DFT results

crystal & space group & system & theory & remark & result & experiment \\
\hline
orthorhombic lead metastannate & Pnma, #62 & - & SevenNet-l3i5 (machine-learned potential) & - & formation energy -1.39 eV per atom & - \\
monoclinic AlGa$_2$PO$_7$ & Cm, #8 & - & HSE06+BSE & - & refractive index at 589 nm with excitons 1.790 & - \\
rhombohedral CSi$_4$ & R$\bar{3}$m, #166 & - & SCAN & - & calculated band gap 0.00 eV & Si0.8C0.2 (alloy, amorphous): band gap = 2.0 eV (film, plasma-deposited from SiH4 and C2H4) \\
monoclinic Ag$_3$Sc$_2$InSe$_6$ & C2/m, #12 & - & DFT (PBEsol) & - & hole mass (harmonic mean over directions) 0.390 m_e; highest zone-centre vibration of the computed cell 281.1 cm⁻¹; energy of mixing from AgScSe2 and AgInSe2 in the R-3m structure 19.59 meV/atom & - \\
tetragonal Rh$_4$Fe & I4/m, #87 & - & DFT (PBEsol) & not the ground state & lowest optical phonon at the zone centre (negative if imaginary) 159.9 cm⁻¹ & - \\
anticotunnite dilithium oxide & - & -1.2% biaxial strain in the (001) plane & r2SCAN+D3(BJ)-ATM & - & volume 7.3 Å³ per atom & unstrained Li2O (Fm-3m): volume = 8.23 Å³/atom (diffraction) \\
tetragonal VMoN & P4/nmm, #129 & - & HSE06 hybrid DFT & - & lowest optical phonon at the zone centre (negative if imaginary) 128.2 cm⁻¹ & - \\
orthorhombic ZrRhPdAu & Pmmm, #47 & +1.6% uniaxial strain along [010] & DFT-LDA & - & density of states within about 0.2 eV of the Fermi level 0.189 states/eV per atom; mean Fermi velocity 3.753 10⁵ m/s; energy relative to the unstrained cell 2.428 meV/atom; uniaxial stress, positive in tension 3.247 GPa & - \\